When Ni2AuIn2 in P3m1 is calculated with r2SCAN+rVV10, the ΔEf is -0.17 eV/atom.
When TaMo3S5Te3 in Pm is calculated with HSE06+D3(BJ) (remark: doubtful: it includes the strain energy of another functional's geometry), the ΔEf is -0.79 eV/atom.
We ran OFR2 on Ni5GaP in P4/mmm and found that its ΔEf is -0.46 eV/atom.
We ran GGA-PBEsol on La2Rh2PdSi3 in Amm2 and found that its ΔEf is -1.06 eV/atom.
When HfTaGaC in P-3m1 is calculated with RPA@r2SCAN, the ΔEf is -0.70 eV/atom.
We ran GGA-PBEsol on RePt6Zn in P4/mmm and found that its ΔEf is -0.20 eV/atom.
We ran SevenNet-l3i5 (machine-learned potential) on PdAl6 in P4/mmm and found that its ΔEf is -0.26 eV/atom.
We ran PET-OMat-S (machine-learned potential) on Al2TaC2 in C2/c and found that its ΔEf is 0.06 eV/atom.
We ran LAK on Pd2Se3 in R-3m (remark: doubtful: it includes the strain energy of another functional's geometry) and found that its ΔEf is -0.13 eV/atom.
We ran SCAN+rVV10 on ZrTe2 in R-3m and found that its ΔEf is -0.95 eV/atom. Experiment gives ZrTe2 (P-3m1) a formation enthalpy of -294.1 kJ/mol (powder, 298.15 K, fluorine combustion calorimetry).
When SnZnSSe in P3m1 is calculated with rev-vdW-DF2, the ΔEf is -0.51 eV/atom.
We ran rVV10 on Zr3Ta5N8 in Amm2 (remark: doubtful: it includes the strain energy of another functional's geometry) and found that its ΔEf is -1.29 eV/atom.
When La3CuO6 in P2/m is calculated with GGA-PBEsol, the ΔEf is -2.83 eV/atom.
We ran OFR2 on WMoRuNi in Pmm2 and found that its ΔEf is 0.05 eV/atom.
When Ba2HfGeO6 in P4/mmm is calculated with r²SCAN, the ΔEf is -3.06 eV/atom.
We ran MACE-MPA-0 (machine-learned potential) on IrAgCuAl5 in P3m1 and found that its ΔEf is -0.31 eV/atom.
We ran HSE on PtAs in P63/mmc and found that its ΔEf is -0.34 eV/atom.
We ran GGA-PBEsol on H6VO3F3 in R3m and found that its ΔEf is -1.69 eV/atom.
We ran GGA-PBEsol on In2Ti2Al3Sb7 in R3m and found that its ΔEf is -0.03 eV/atom.
When Mn4Sb2AsP in P-3m1 is calculated with SevenNet-0 (machine-learned potential), the ΔEf is -0.16 eV/atom.
When HfH2Se2 in C2/m is calculated with r²SCAN (remark: doubtful: it includes the strain energy of another functional's geometry), the ΔEf is -0.93 eV/atom.
When Zn3GeO4 in P1 is calculated with r²SCAN, the ΔEf is -1.45 eV/atom.
When Co2PtNi2Al3 in Pmm2 is calculated with LDA (remark: doubtful: it includes the strain energy of another functional's geometry), the ΔEf is -0.54 eV/atom.
When La4AgZn2Al in C2 is calculated with GGA-PBEsol, the ΔEf is -0.27 eV/atom.